Simulation summary

r²SCAN gives indium(II) telluride-II (uniaxial ε_[110] = +2%, ε⊥ = 0) a calculated band gap of 0.00 eV. In experiments on unstrained InTe (tetragonal TlSe-type, I4/mcm), the band gap is 0.4 eV (77 K, scanning tunnelling spectroscopy).